Experimentally, ThGa2 (P6/mmm) has a volume of 22.17 Å³/atom (diffraction). At the r2SCAN level, ThGa2 (P6/mmm) shows an average volume per atom of 22.2 Å³ per atom.